DFT results

[HSE03] MgRuO4 in P2/c, (001) surface, 10.1 Å film (remark: doubtful): calculated minimum vertical band gap = 0.352 eV
[HSE12s] InGa2TeSe2 in Cm, monoclinic, 2D sheet, 2 monolayers: calculated minimum vertical band gap = 1.842 eV
[HSEsol] AcHO2 in P21/m, monoclinic, (010) slab, t_film = 12.2 Å: calculated minimum vertical band gap = 3.966 eV
[HSE06 hybrid DFT] AlBAs2 in R3m, rhombohedral, (11-20) slab, t_film = 9.2 Å: calculated minimum vertical band gap = 1.460 eV
[WC] Cs2Al2P2S in C2/m, monoclinic, (010) slab, t_film = 4.0 Å: calculated minimum vertical band gap = 1.716 eV
[HSE06+D3(BJ)] HfSn2S4Se2 in C2/m, monoclinic, 2D sheet, 2 monolayers: calculated minimum vertical band gap = 1.587 eV, directionally averaged hole effective mass (harmonic mean) = 0.256 mₑ
[r2SCAN meta-GGA] YGaSe2 in R-3m, rhombohedral, (11-20) slab, t_film = 6.0 Å: calculated minimum vertical band gap = 0.877 eV
[HISS+SOC] BiAs3Se6 in P21/m, monoclinic, (010) slab, t_film = 7.7 Å: calculated minimum vertical band gap = 1.214 eV
[HSEsol] Cs2PbCl2At2 in I4/mmm, tetragonal, (100) slab, t_film = 5.7 Å: calculated minimum vertical band gap = 3.657 eV
[sX-LDA] KBiS2 in P-3m1, trigonal, (10-10) slab, t_film = 10.5 Å: calculated minimum vertical band gap = 2.159 eV; vs experiment: bulk KBiS2 (alloy, Fm-3m): band gap 1.23 eV (diffuse reflectance)
[DFT-LDA] Ga4GeSb2Te in I-42m, tetragonal, (100) slab, t_film = 15.1 Å: calculated minimum vertical band gap = 0.345 eV
[HSEsol] FrLi2As, (010) film, about 14 Å thick (on the ordered crystal's own axes), with In for the outermost Li: calculated minimum vertical band gap = 1.540 eV
[DFT (PBEsol)] CuCd2InS4 in I-42m, tetragonal: calculated minimum vertical band gap = 0.242 eV
[HSEsol+SOC] LuYO4 in Cm, monoclinic, (010) slab, t_film = 3.6 Å: calculated minimum vertical band gap = 4.146 eV
[HSE06@PBE] antifluorite Li2S in Fm-3m, (110) surface, 4.0 Å film: calculated minimum vertical band gap = 4.365 eV
[HISS] layered perovskite K2ZnF4, (001) slab, t_film = 13.0 Å: calculated minimum vertical band gap = 8.376 eV
[DFT-LDA] Li2Ba2SbBi in P-6m2, hexagonal, (11-20) slab, t_film = 7.4 Å (remark: doubtful: the gap is so narrow that the bands may be crossed or inverted): calculated minimum vertical band gap = 0.102 eV
[r2SCAN meta-GGA] InAl2P2Sb in P3m1, trigonal, (11-20) slab, t_film = 4.1 Å: calculated minimum vertical band gap = 2.171 eV
[HSE06 hybrid DFT] BaSiF6 in R-3m, rhombohedral, (11-20) slab, t_film = 14.4 Å: calculated minimum vertical band gap = 9.252 eV
[evGW0@r2SCAN] Pd2Se3 in Cmcm, orthorhombic, 2D sheet, 1L: calculated minimum vertical band gap = 1.739 eV
[r2SCAN+D3(BJ)-ATM] K2PtSb2 in Cmcm, (010) surface, 14.5 Å film: calculated minimum vertical band gap = 0.468 eV
[HISS] Sn2OFBr in Cmme, orthorhombic, (110) slab, t_film = 7.7 Å: calculated minimum vertical band gap = 2.902 eV
[DFT (PBEsol)] In2Al3P4Sb in R3m, (11-20) surface, 6.1 Å film: calculated minimum vertical band gap = 0.176 eV
[optB88-vdW] BaO3 in Aea2, orthorhombic: calculated minimum vertical band gap = 2.158 eV